Calculated properties

| formula | space group | system | functional | remark | result | experiment |
|---|---|---|---|---|---|---|
| ordered Si$_{0.5}$Sn$_{0.5}$ | R$\bar{3}$m, No. 166 | - | LDA | - | volume 26.2 Å^3/atom | - |
| MgScSe$_{2}$I | I$\bar{4}$m2, No. 119 | at 4.5 gigapascals | LDA | - | volume 25.8 Å^3/atom | - |
| Nb$_{3}$Sn | Pm$\bar{3}$m, No. 221 | - | PW91 | - | density of states within about 0.2 eV of the Fermi energy 1.041 states/eV per atom | - |
| AlN | F$\bar{4}$3m, No. 216 | - | SCAN | - | formation energy -1.69 eV per atom | AlN (P63mc): formation enthalpy -311.1 kJ/mol, or -1.612 eV/atom (high-temperature oxide melt drop solution calorimetry) |
| AgGaSeTe | Cm, No. 8 | uniaxial strain ∥ [001]: -2.4% | r²SCAN+rVV10 | - | density of states within about 0.2 eV of the Fermi energy 0.354 states/eV per atom; mean carrier speed at the Fermi energy 6.758 10⁵ m/s | - |
| Na$_{4}$SnO$_{4}$ | P$\bar{1}$, No. 2 | uniaxial strain ∥ [001]: +2% | PBE | - | strain-induced change in total energy 1.000 meV atom⁻¹; uniaxial stress (tension positive) 1.069 GPa | - |
| ThTc2Si2 | I4/mmm | -1.6% biaxial strain in the (001) plane | r2SCAN | doubtful: the k-mesh, or the interpolation on it, may be too coarse; without LO-TO splitting | maximum zone-center phonon frequency (no LO-TO splitting) 385 cm⁻¹ | - |
| TiMoSe$_{4}$ | P$\bar{6}$m2, No. 187 | - | rev-vdW-DF2 | - | volume 21.2 Å^3/atom | - |
| AgAuPdSn | Pm, No. 6 | - | PET-OMat-S (machine-learned potential) | without LO-TO splitting | maximum zone-center phonon frequency (no LO-TO splitting) 156 cm⁻¹ | - |
| Ba2LaCu3O7 | Pmmm | - | BLYP | doubtful: it includes the strain energy of another functional's geometry | formation energy -2.02 eV per atom | - |
| Pb$_{3}$Cd$_{3}$S$_{2}$Se$_{4}$ | P4mm, No. 99 | - | r2SCAN | - | volume 25.6 Å^3/atom | - |
| β-Ge$_{3}$N$_{4}$ | - | -4.5% biaxial strain parallel to (0001), zero out-of-plane strain | PBEsol | - | mean nearest-neighbour distance 1.796 Å; shortest Ge–neighbor distance in the first coordination shell 1.788 Å; distance from germanium to the furthest atom in its first coordination sphere 1.813 Å | - |
| AsI$_{3}$ | R$\bar{3}$, No. 148 | uniaxial strain ∥ [1$\bar{1}$00]: -0.8% | HSE06@PBE | - | calculated electronic band gap 2.84 eV | unstrained AsI3 (R-3): band gap 2.08 eV (293 K, indirect, optical absorption) |
| W$_{4}$CoNi | R$\bar{3}$m, No. 166 | at 3 gigapascals | PBEsol | - | volume 15.3 Å^3/atom | - |
| Nb$_{2}$WMoS$_{8}$ | Pmm2, No. 25 | (010) biaxial strain, ε = +3% | rev-vdW-DF2 | - | volume 19.0 Å^3/atom | - |
| Hf$_{2}$ZrSiO$_{8}$ | Amm2, No. 38 | in the Hf$_{2}$ZrTiO$_{8}$ lattice | PBEsol | doubtful | effective mass of electrons 1.17 m₀ | - |
| TiRhPdSn | F-43m | at 15 GPa | PBEsol | - | density of states within about 0.2 eV of the Fermi energy 0.830 states/eV per atom; mean carrier speed at the Fermi energy 2.579 10⁵ m/s | - |
| SrSnSe$_{3}$ | P6$_{3}$/mmc, No. 194 | - | PBE+D3(BJ) | - | volume 28.1 Å^3/atom | - |
| Li$_{2}$AuSb | F$\bar{4}$3m, No. 216 | uniaxial strain ∥ [111]: +0.8% | r2SCAN | - | unit cell dimension a 6.555 Å; crystallographic density D$_{x}$ 7.843 g/cc; mean nearest-neighbour distance 2.831 Å; shortest Au–neighbor distance in the first coordination shell 2.829 Å; distance from gold to the furthest atom in its first coordination sphere 2.868 Å; mean lateral strain ε$_{lat}$ -0.147 % | unstrained Li2AuSb (fcc, 16 atoms per cell, F-43m): a = 6.442 Å (X-ray diffraction) |
| MnNiF$_{4}$ | Cmmm, No. 65 | (001) biaxial strain, ε = +1% | PBEsol | - | maximum local spin moment 4.428 μB; strain-induced change in total energy 0.707 meV atom⁻¹; average in-plane stress (σ$_{xx}$ + σ$_{yy}$)/2 (tensile > 0) 1.413 GPa | - |
| AlB3N2P2 | P3m1 | - | LDA | - | effective mass of electrons 0.32 m₀ | - |
| CdCl2-type CdBr$_{2}$ | R$\bar{3}$m, No. 166 | - | PBE+D3(BJ) | without LO-TO splitting | maximum zone-center phonon frequency (no LO-TO splitting) 160 cm⁻¹ | - |
| cubic InAs | F$\bar{4}$3m, No. 216 | -3% biaxial strain parallel to (001), zero out-of-plane strain | PBEsol | - | calculated electronic band gap 0.00 eV | unstrained InAs (zinc blende, F-43m): band gap 0.36 eV |
| GeSiN2O | Cc | - | GW (G₀W₀@PBE) | - | calculated electronic band gap 5.75 eV | - |
| ordered Mg$_{0.6}$Zn$_{0.4}$O | R$\bar{3}$m, No. 166 | uniaxial strain ∥ [1$\bar{1}$00]: -2% | PBEsol | - | mean lateral strain ε$_{lat}$ 0.509 % | - |
| SnGeSi14 | P-42m | +4.5% uniaxial strain along [001], other dimensions held | r2SCAN | doubtful | strain-induced change in total energy 20.04 meV atom⁻¹ | - |
| CuInOS | Pmm2, No. 25 | in the NaInOS lattice | PBE | - | density of states within about 0.2 eV of the Fermi energy 0.272 states/eV per atom; mean carrier speed at the Fermi energy 2.511 10⁵ m/s | - |
| KLiTe | P4/nmm | +2% biaxial strain in the (001) plane | PBE | - | lattice strain perpendicular to the (001) planes -1.743 % | - |
| ordered PbS$_{0.4}$Te$_{0.6}$ | I4/mmm, No. 139 | - | PBEsol | - | formation energy -0.39 eV per atom | - |
| Cs$_{2}$Al$_{2}$SO$_{3}$ | R$\bar{3}$m, No. 166 | - | LAK | - | formation energy -2.51 eV per atom | - |
| As2GaN3 | Pm | - | PBE | - | density of states within about 0.4 eV of the Fermi energy 0.122 states/eV per atom | - |
| BiSb | Fm-3m | - | PBEsol+D3(BJ) | doubtful: it includes the strain energy of another functional's geometry | relative energy vs. the P4/mmm polymorph -20.13 meV atom⁻¹ | - |